A (11-20) slab of LaY in R3m, #160 (film 5.5 angstroms in thickness) was studied in DFT (PBE), where its average distance from each atom to its closest neighbor equals 3.481 Å, its film thickness measured between the outermost atomic centers equals 3.748 Å and its minimum distance between any two atoms equals 3.396 Å.
Br_Te (next to 1 Cd and 3 Hg) in Cd2HgSTe2 in P3m1, #156 (1 in every 8 substituted) was studied in DFT (r2SCAN), where its substitutional energy equals 0.0 eV.
Within revPBE, a (11-20) slab of PbSnSSe in R3m, #160 (film 8.4 angstroms in thickness) (remark: doubtful: it includes the strain energy of another functional's geometry) is found to have an E_surf of 0.1 J/m^2.
Within HSE06@PBE, a 2D form of ordered InSe0.5S0.5 in R3m, #160 (1-layer) is found to have a calculated direct band gap of 2.588 eV.
A (100) slab of theta-aluminum(III) oxide in C2/m, #12 (film 5.8 angstroms in thickness) was studied in DFT (LDA), where its E_vac − E_CBM equals 3.3 eV. Measurements on Al2O3 (phase not stated) find an electron affinity of 1.92 eV.
Within HSE06@PBE, Li2PNbS6 in R3, #146 is found to have a calculated band gap of 1.7 eV.
Within PBEsol+D3(BJ), a neutral Sn-on-Mg antisite in a sheet of Mg2SnBr6 (27-atom cell) is found to have an E_vac − E_CBM of 3.6 eV.
Within PET-OMAD-S (machine-learned potential), neutral Va_Ag (site 2 of 2) in metallic silver (Ag) in C2/m, #12 (pure-element reservoirs, 27-atom supercell) is found to have a defect formation enthalpy ΔH_f of 1.0 eV.
A (100) slab of LaYSi in I4/mmm, #139 (film 6.7 angstroms in thickness) was studied in DFT (PBEsol), where its mean density of states in a window of roughly ±0.2 eV centred on E_F equals 1.472 states/eV per atom.
A (101) slab of BaCu2As2 in I4/mmm, #139 (film 7.9 angstroms in thickness) was studied in PBE+D3(BJ), where its WF equals 4.3 eV.
InAl5As6 in Pmm2, #25 was studied in SevenNet-l3i5 (machine-learned potential), where its average volume per atom equals 25 Å³ per atom.
Within DFT (PBEsol), neutral Va_As in NaMnAs in P4/nmm, #129 (pure-element reservoirs, 24-atom supercell) is found to have a defect formation enthalpy ΔH_f of 3.4 eV.
Within HSEsol, a (11-20) slab of ordered Si0.5Ge0.5 in P-3m1, #164 (11.9 Å slab, dangling bonds saturated with H) is found to have an ionization energy of 4.9 eV.
Within DFT (r2SCAN), neutral Va_S in orthorhombic ferrous disulfide (24-atom supercell, Fe-rich conditions) is found to have a defect formation enthalpy ΔH_f of 2.4 eV.
Within DFT (PBEsol), a (11-20) slab of wurtzite indium monophosphide (film 8.3 angstroms in thickness) is found to have an E_vac − E_CBM of 3.9 eV. Measurements on InP (F-43m) find an electron affinity of 4.4 eV (approximate value).
hP12-tungsten diboride was studied in DFT (r2SCAN), where its unit-cell parameter a equals 3.015 Å and its lattice parameter c equals 13.96 Å. Experiment gives it a = 2.986, c = 13.887 Å (polycrystal, Guinier X-ray powder diffraction).